## InScYN3 (Imm2)
GLLB-SC results
theoretical lowest direct bandgap: 3.216 eV

## AlGaO3 (R3c), +1% biaxial strain in the (11-20) plane
r2SCAN+D4 results
theoretical lowest direct bandgap: 4.610 eV
experimental value: AlGaO3 (alloy, R-3c): band gap 6.45 eV (film, XPS energy-loss onset)

## Al2BiLaO6 (R32)
PBE results
theoretical lowest direct bandgap: 2.732 eV

## ferroelectric NbLiO3 (R3c), -2% uniaxial strain along [11-20]
HSE06@PBE results
theoretical lowest direct bandgap: 5.411 eV
experimental value: unstrained NbLiO3 (R3c): smallest direct gap 4.3 eV (single crystal, 298 K, direct transition)

## ordered Ge0.0625Si0.9375 (P3m1), +2.4% shear strain between [0001] and [11-20]
HSE06@PBE results
theoretical lowest direct bandgap: 1.541 eV

## GaNaF4 (I-4m2)
HSE06@PBE results
theoretical lowest direct bandgap: 6.893 eV

## Cu2CsBr3 (Cmcm)
r2SCAN+SOC results
theoretical lowest direct bandgap: 1.885 eV
experimental value: optical gap 3.89 eV (powder, photoluminescence excitation peak at room temperature)

## SnTiPb2O6 (P4/mmm), at 15 GPa
PBE results
theoretical lowest direct bandgap: 1.817 eV